Calculated properties

We ran r²SCAN on CN (space group Pnnm, No. 58) and found that its length of lattice vector a is 3.937 angstrom, its b-axis lattice constant is 5.296 angstrom, its c is 2.366 angstrom, its crystallographic density Dx is 3.502 g/cm3, its mean NN distance is 1.428 angstrom and its shortest interatomic distance involving C is 1.428 angstrom. Measurements on CN (Pnnm) find a = 3.935 Å (single crystal, synchrotron single-crystal XRD, on the paper's own axes). When tetragonal BaNi2As2 (space group I4/mmm) is calculated with AM05, the DOS near EF (about ±0.2 eV) is 0.751 states/eV per atom. We ran r²SCAN on AlC₂Cr₂Ti (space group P6₃/mmc, No. 194) and found that its net magnetization is 0.62 μ_B/atom. We ran r²SCAN on In₂Pd₃ (space group P3̄m1, No. 164) and found that its mean atomic volume is 18.9 Å³/atom. When YCuF6 (space group R-3) is calculated with HSE (remark: doubtful: it relaxed to a cell whose proportions differ from the given one's by over 8%), the electron effective mass is 1.58 m_e. We ran HSE on CaH₆IrNa (space group P4/nmm, No. 129) ((001) biaxial strain, ε = +1.6%) (remark: doubtful) and found that its direction-averaged hole mass mh (harmonic mean) is 2.704 m_e. We ran HSE on Co3AgCu4 (space group Pmm2) and found that its theoretical VBM–CBM gap is 0.00 eV. When FeGe2 (space group I4/mcm) is calculated with PET-OMat-S (machine-learned potential), the mean atomic volume is 14.6 Å³/atom. We ran GGA-PBEsol on HfNbSn₂TaZr (space group Aem2, No. 39) and found that its mean atomic volume is 20.5 Å³/atom. We ran SG4 on AlYZn (space group P6₃/mmc, No. 194) ((0001) biaxial strain, ε = -2.4%) and found that its theoretical VBM–CBM gap is 0.00 eV. We ran TM on Ag₂CdSe₂SiTe₂ (space group Cm, No. 8) (remark: doubtful: it includes the strain energy of another functional's geometry) and found that its total-energy difference E − E(ordered Fmm2) is -5.132 meV/atom. We ran TASK on Cu₃Ni₃V₂ (space group Pmmm, No. 47) (uniaxial strain ∥ [010]: +3.6%) and found that its DOS near EF (about ±0.2 eV) is 0.961 states/eV per atom, its spin polarization ratio near the Fermi energy is 89.92 % and its largest local magnetic moment (spin contribution) is 2.148 μB. We ran r²SCAN on CoCuPt₄Ru₂ (space group P4/mmm, No. 123) and found that its mean atomic volume is 14.1 Å³/atom. When SnTe3 (space group P4/nmm) is calculated with GGA-PBEsol, the bulk modulus B0 is 52 GPa. When AlB₂Mn₂ MAB phase (uniaxial strain ∥ [001]: -2%) is calculated with CHGNet 0.3.0 (machine-learned potential), the mean atomic volume is 9.2 Å³/atom. In experiments on unstrained AlB2Mn2 (Cmmm), the volume is 9.35 Å³/atom (diffraction). When CsKGe2H6 (space group Pm) is calculated with r²SCAN+rVV10, the theoretical VBM–CBM gap is 2.54 eV. We ran MACE-MPA-0 (machine-learned potential) on W4Ir3RhCo2 (space group C2) (remark: without LO-TO splitting) and found that its top zone-centre optical mode is 216 cm⁻¹. We ran HSE on Sc5Zn4Al (space group P4/mmm) and found that its stiffness matrix element C33 is 112.2 GPa, its stiffness matrix element C44 is 82.36 GPa, its Poisson's ratio (Voigt–Reuss–Hill average) is 0.225, its isotropic aggregate VP is 5.774 km/s, its transverse wave speed cT in a polycrystalline solid is 3.441 km/s and its elastic-constant Debye temperature TD is 425.5 K. We ran r²SCAN+D3(BJ) on C₉H₁₁ClN₂O (space group P1̄, No. 2) (remark: doubtful) and found that its electron effective mass is 5.14 m_e. When Hf₂O₈TiZr (space group I4̄2m, No. 121) is calculated with r²SCAN, the theoretical VBM–CBM gap is 3.76 eV. When Mo3Nb7 (space group C2/m) is calculated with r²SCAN, the mean atomic volume is 17.2 Å³/atom. We ran GGA-PBEsol on Ga₄Mn (space group Im3̄m, No. 229) ((110) biaxial strain, ε = +2%) (remark: not the ground state) and found that its DOS near EF (about ±0.2 eV) is 0.444 states/eV per atom, its spin polarization ratio near the Fermi energy is 47.33 %, its largest local magnetic moment (spin contribution) is 0.632 μB, its magnetocrystalline anisotropy energy (MAE, easy axis positive) is 0.002 meV/atom, its magnetocrystalline anisotropy energy density (positive for an easy axis) is 0.020 MJ/m³ and its orbital moment of the most magnetic element is -0.008 μB. Measurements on Ga4Mn (Im-3m) find an ordered moment of 0.8 μB (for Mn, at 1.5 K, by neutron powder diffraction, on a polycrystal). We ran GGA-PBEsol on Y3MnAl3Pb2 (space group P-62m) and found that its DOS near EF (about ±0.2 eV) is 0.675 states/eV per atom, its spin polarization ratio near the Fermi energy is -63.88 % and its largest local magnetic moment (spin contribution) is 1.837 μB. When AlFeMn₁₄ (space group Amm2, No. 38) is calculated with SevenNet-0 (machine-learned potential), the formation energy is -0.03 eV/atom. We ran GGA-PBEsol on Fe₂Ni₉Si (space group P4/mmm, No. 123) and found that its crystallographic density Dx is 8.781 g/cm3, its mean NN distance is 2.453 angstrom, its length of lattice vector a is 3.487 angstrom, its c is 10.39 angstrom and its ⟨d⟩ from the Si site to its 12 NNs is 2.451 angstrom. When Pb₃SeTe₂ (space group Cmmm, No. 65) (P = 2 GPa) is calculated with HSE, the theoretical VBM–CBM gap is 0.00 eV. When Ba4Mg3Zn (space group P4/mmm) (+1.2% biaxial strain in the (001) plane) is calculated with r²SCAN, the length of lattice vector a is 4.301 angstrom, the c is 17.33 angstrom, the crystallographic density Dx is 3.562 g/cm3, the mean NN distance is 3.704 angstrom, the shortest Zn nearest-neighbour distance is 3.603 angstrom and the longest Zn bond length in the first coordination shell is 3.603 angstrom. We ran GFN1-xTB (tight binding) on CGe₁₃Si₂ (space group P3m1, No. 156) and found that its mean atomic volume is 22.6 Å³/atom. When ScMnGe (space group P4/nmm) is calculated with optPBE-vdW, the DOS near EF (about ±0.2 eV) is 0.678 states/eV per atom, the spin polarization ratio near the Fermi energy is -12.85 %, the largest local magnetic moment (spin contribution) is 2.203 μB and the ΔE relative to P6̄2m is 3.15 meV/atom. We ran r²SCAN on AgNbO₄Zn (space group I4̄, No. 82) ((001) biaxial strain, ε = +1.5%) and found that its mean atomic volume is 16.6 Å³/atom. When Mo2Re2S7Se (space group P3m1) (at 1 GPa) is calculated with r²SCAN+D3(BJ), the mean atomic volume is 17.8 Å³/atom. We ran GGA-PBEsol on Cr₅Sc (space group C2/m, No. 12) and found that its elastic-constant Debye temperature TD is 479.8 K.